Q: What does HSE06@PBE give for H2 Na1 O9 P3 (space group P-1) (using the NaH2As3O9 cell parameters)?
A: The computed energy band gap is 7.03 eV.

Q: What does optB88-vdW give for ordered MoSe1.5Te0.5 (space group P3m1) (-1.5% uniaxial strain parallel to [11-20])?
A: The computed energy band gap is 0.74 eV.
As measured, MoSe1.5Te0.5 (alloy, P63/mmc) has an optical gap of 1.42 eV (1 layer, photoluminescence peak).

Q: What does HSEsol give for delafossite AgScO2 (space group R-3m)?
A: The computed energy band gap is 3.47 eV.
As measured, AgScO2 (R-3m) has an optical gap of 3.8 eV (powder, diffuse reflectance).

Task: estimate the HSE06@PBE result for Pb1 Se1 Sn1 Te1 (space group R3m) (pressurized to 3 GPa) (remark: doubtful: the step to a band edge, which was taken from another method's bands, may not hold here).
Answer: computed energy band gap 0.00 eV

Task: estimate the HSE06 hybrid DFT result for ordered In0.8Ga0.2P (space group R3m).
Answer: computed energy band gap 1.35 eV
Experimentally, In0.8Ga0.2P (alloy, F-43m) has a band gap of 1.54 eV (single crystal, 300 K, direct, absorption).

Q: What does PW91 give for a sheet of SnSeTe (remark: doubtful: the gap is so narrow that the bands may be crossed or inverted)?
A: The computed energy band gap is 0.14 eV.

Task: estimate the DFT (PBEsol) result for WMoN (space group R3m) (at 3 GPa).
Answer: computed energy band gap 0.00 eV

Task: estimate the DFT-LDA result for Ge1 O7 Si1 Y2 (space group Cm) (+1.5% uniaxial strain parallel to [001]).
Answer: computed energy band gap 4.34 eV

Q: What does HSE06 hybrid DFT give for baddeleyite-type TiO2 (space group P21/c)?
A: The computed energy band gap is 3.87 eV.
In experiments on TiO2 (TiO2(B)), the band gap is 3.0 eV (n-type).

Task: estimate the DFT (PBEsol) result for Al1 B4 Cr3 (space group Pmmm).
Answer: computed energy band gap 0.00 eV

Task: estimate the DFT (PBEsol) result for B32 LiZn.
Answer: computed energy band gap 0.00 eV

Q: What does r2SCAN+D3(BJ)-ATM give for ordered MoS0.5Se1.5 (space group P-3m1) (P-3m1 ordering, 20% unlike pairs)?
A: The computed energy band gap is 0.62 eV.

Q: What does GLLB-SC give for HfZrGe2O8 (space group I-4)?
A: The computed energy band gap is 6.94 eV.

Q: What does DFT-LDA give for Al2 As7 B3 Ga2 (space group I-4m2) (+1.2% uniaxial strain parallel to [100])?
A: The computed energy band gap is 0.56 eV.

Q: What does DFT (PBEsol) give for Co1 Mn1 Ni2 (space group Pmmm) (+0.5% uniaxial strain parallel to [001])?
A: The computed energy band gap is 0.00 eV.

Task: estimate the PW91 result for Al3 Cu2 Ru5 (space group P2/m).
Answer: computed energy band gap 0.00 eV

Task: estimate the r2SCAN meta-GGA result for Au3 Br1 Cl2 (space group I4/mmm).
Answer: computed energy band gap 0.00 eV

Task: estimate the GFN1-xTB (tight binding) result for Si5GeN8 (space group Cc) (-2.4% uniaxial strain along [100], other dimensions held).
Answer: computed energy band gap 4.27 eV

Q: What does DFT (PBEsol) give for Bi2 Mg1 O5 (space group Cmcm) (pressurized to 9 GPa)?
A: The computed energy band gap is 0.00 eV.

Task: estimate the DFT (PBE) result for rock-salt ZrN (ε_biax = +1.5% in the (001) plane, all other strains zero).
Answer: computed energy band gap 0.00 eV
As measured, unstrained ZrN (NaCl type, Fm-3m) has a band gap of 0 eV (a metal, no gap).

Task: estimate the HSE06@PBE result for Al5 As7 Ga2 (space group C2) (C2 ordering, 43% unlike pairs).
Answer: computed energy band gap 2.08 eV

Task: estimate the DFT (PBE) result for ordered Sn0.5Ge0.5Se0.5Te0.5 (space group R3m) (shear strain of +2.25% between the [0001] and [1-100] directions).
Answer: computed energy band gap 0.33 eV

Q: What does DFT (PBE) give for a two-dimensional crystal of Ge1 S1 Se1 (in-plane strain: -1.5%, biaxial) (remark: doubtful: the gap is so narrow that the bands may be crossed or inverted)?
A: The computed energy band gap is 0.02 eV.

Q: What does DFT (PBE) give for ordered Ga0.5Al0.5Bi (space group P-4m2) (using the GaAlSb2 cell parameters)?
A: The computed energy band gap is 0.00 eV.

Q: What does DFT (PBEsol) give for Al5PAs4 (space group I-4) (-3% biaxial strain in the (001) plane)?
A: The computed energy band gap is 1.09 eV.

Task: estimate the DFT (PBEsol) result for Al2 C1 S1 (space group P3m1) ((11-20) in-plane biaxial strain of -0.8%).
Answer: computed energy band gap 1.49 eV

Q: What does GW (G0W0@PBEsol) give for ordered Mg0.5Zn0.5Se0.5Te0.5 (space group Pmm2) ((001) in-plane biaxial strain of +1.5%)?
A: The computed energy band gap is 2.25 eV.

Q: What does HSE06 hybrid DFT give for ordered SnS0.25Se0.375Te0.375 (space group Pmm2) ((010) in-plane biaxial strain of -2%)?
A: The computed energy band gap is 0.00 eV.

Q: What does HSE06@PBE give for Sn3SiO8 (space group P2/m) (at 10 GPa)?
A: The computed energy band gap is 3.82 eV.

Q: What does GFN1-xTB (tight binding) give for ordered W0.75Mo0.25Se2 (space group P-6m2) (+3% uniaxial strain parallel to [11-20])?
A: The computed energy band gap is 0.90 eV.

Q: What does GLLB-SC give for ordered In0.5Ga1.5O3 (space group Cm) ((010) in-plane biaxial strain of +1%)?
A: The computed energy band gap is 3.56 eV.
Measurements on In0.5Ga1.5O3 (alloy, monoclinic beta-Ga2O3 type (dominant), C2/m) find a band gap of 4.55 eV (film).

Task: estimate the PBE0 result for rock-salt SrSe ((001) in-plane biaxial strain of +2%).
Answer: computed energy band gap 4.20 eV
Experimentally, unstrained SrSe (NaCl type, Fm-3m) has a band gap of 3.81 eV (single crystal, 2 K, indirect, X conduction band to Gamma valence band).